We ran vdW-DF3-opt1 on HgAs2 in Fmmm and found that its cell volume per atom is 23 Å^3/atom.
We ran r2SCAN+D3(BJ) on 3R-WS2 ((0001) biaxial strain, ε = +1.5%) and found that its cell volume per atom is 18 Å^3/atom. In the lab, unstrained WS2 (R3m) shows a volume of 17.74 Å³/atom (diffraction).
When MgTiIrGa in F-43m is calculated with SCAN, the cell volume per atom is 15 Å^3/atom.
When Al2O3 in R3m ((0001) biaxial strain, ε = +1.5%) is calculated with rigid-ion Morse (force field), the cell volume per atom is 9 Å^3/atom. Experiment gives unstrained Al2O3 (R-3c) a volume of 8.47 Å³/atom (diffraction).
When In5N2P2As in R3m is calculated with LDA, the cell volume per atom is 21 Å^3/atom.
We ran PBEsol on Rb2Li2SeTe in P4mm and found that its cell volume per atom is 29 Å^3/atom.
When ZnPb3S3Se in R3m is calculated with r2SCAN+rVV10+SOC, the cell volume per atom is 25 Å^3/atom.
When Rb2TlPO4 in Imm2 is calculated with r2SCAN+D3(BJ)-ATM, the cell volume per atom is 19 Å^3/atom.
We ran PET-OMat-S+D3(BJ) (machine-learned potential) on NbAs2 in C2/m and found that its cell volume per atom is 18 Å^3/atom. As measured, it has a volume of 18.01 Å³/atom (295 K, diffraction).
We ran vdW-DF on MgScIrCu in F-43m and found that its cell volume per atom is 17 Å^3/atom.
We ran PET-MAD-S 1.6+D3(BJ) (machine-learned potential) on GeHfO3 in R3m and found that its cell volume per atom is 14 Å^3/atom.
We ran HSE06 on In2HfZn3 in P4/mmm and found that its cell volume per atom is 20 Å^3/atom.